Simulation summary

CuC4NH3I (P-1), copper-site gold (AuCu), 1/4 substitution / rev-vdW-DF2 / theoretical maximum gap around the Fermi energy: 0.869 eV / theoretical gap between the highest occupied and lowest unoccupied levels: 0.869 eV [experiment: undoped CuC4NH3I (P-1): band gap 2.28 eV (powder, diffuse reflectance)]
Cd4Zn4Se7Te (Pm), neutral selenium-site vacancy (VSe) (site 5 of 7), periodic cell with 32 atoms / HISS / theoretical maximum gap around the Fermi energy: 1.846 eV / theoretical gap between the highest occupied and lowest unoccupied levels: 1.846 eV
orthorhombic PZO, oxygen-site sulfur (SO) (site 5 of 5), 1/24 substitution / HISS / theoretical maximum gap around the Fermi energy: 3.832 eV / theoretical gap between the highest occupied and lowest unoccupied levels: 3.832 eV
KSnBr3 (Cmcm), neutral Br interstitial, 30-atom cell / r2SCAN / theoretical maximum gap around the Fermi energy: 2.102 eV / theoretical gap between the highest occupied and lowest unoccupied levels: 0.000 eV
Cd7ZnSe5Te3 (P3m1), selenium-site bismuth (BiSe) (site 3 of 5), 1/15 substitution / HSE06 (remark: doubtful: the run may have ended in a false, metastable or unconverged electronic or spin state) / theoretical maximum gap around the Fermi energy: 0.785 eV / net spin magnetization integrated over the cell: 0.000 μ_B / maximum atom-resolved spin moment: 0.000 μ_B
CdZnO2 (Cmmm) / HSE06 / theoretical maximum gap around the Fermi energy: 1.587 eV / theoretical gap between the highest occupied and lowest unoccupied levels: 1.587 eV
AlSCl (P21/m), neutral Al vacancy, 48-atom cell / HSE06+D3 (remark: doubtful) / theoretical maximum gap around the Fermi energy: 2.111 eV
wolframite-type magnesium molybdate (P2/c) / DD-r²SCANH / theoretical maximum gap around the Fermi energy: 4.749 eV / theoretical gap between the highest occupied and lowest unoccupied levels: 4.749 eV [experiment: MgMoO4 (C2/m): band gap 4.97 eV (single crystal, optical absorption edge)]
InGa3AlP5 (Imm2), phosphorus-site arsenic (AsP) (site 3 of 5), 10% As doping / HSE06 / theoretical maximum gap around the Fermi energy: 2.021 eV / theoretical gap between the highest occupied and lowest unoccupied levels: 2.021 eV
HgZnTe2 (Pna21), neutral zinc antisite on the mercury site (ZnHg), periodic cell with 32 atoms / HSEsol / theoretical maximum gap around the Fermi energy: 0.979 eV / theoretical gap between the highest occupied and lowest unoccupied levels: 0.979 eV
SrY2O4 (Cmcm), Ba substituting for Sr, 1 in 4 / PBEsol / theoretical maximum gap around the Fermi energy: 3.025 eV / theoretical gap between the highest occupied and lowest unoccupied levels: 3.025 eV [experiment: undoped SrY2O4 (Pnma): band gap 6.1 eV (vacuum-ultraviolet reflectance)]
Al7P2As3Sb2 (R3m) / HSE06 / theoretical maximum gap around the Fermi energy: 0.935 eV / theoretical gap between the highest occupied and lowest unoccupied levels: 0.935 eV
rock-salt gallium(III) nitride (Fm-3m), gallium-site aluminum (AlGa), 1/27 substitution / PBEsol0 / theoretical maximum gap around the Fermi energy: 2.598 eV / theoretical gap between the highest occupied and lowest unoccupied levels: 2.598 eV [experiment: undoped GaN (wurtzite, P63mc): band gap 3.44 eV (300 K)]
Pb4SnS4Se (C2/m), neutral oxygen interstitial defect (O_i), periodic cell with 30 atoms / SCAN+rVV10 (remark: doubtful: the cells may differ in a second way, such as a distortion that only some of them made, so their differences needn't come from the stated change) / theoretical maximum gap around the Fermi energy: 0.409 eV / theoretical gap between the highest occupied and lowest unoccupied levels: 0.409 eV
LiSnBr3 (R3c), tin-site germanium (GeSn), 1/8 substitution / r2SCAN / theoretical maximum gap around the Fermi energy: 3.389 eV / theoretical gap between the highest occupied and lowest unoccupied levels: 3.389 eV
CN (Pnnm), nitrogen-site nickel (NiN), 1/24 substitution / HSE06 / theoretical maximum gap around the Fermi energy: 2.310 eV / theoretical gap between the highest occupied and lowest unoccupied levels: 2.310 eV / net spin magnetization integrated over the cell: 1 μ_B / maximum atom-resolved spin moment: 0.288 μ_B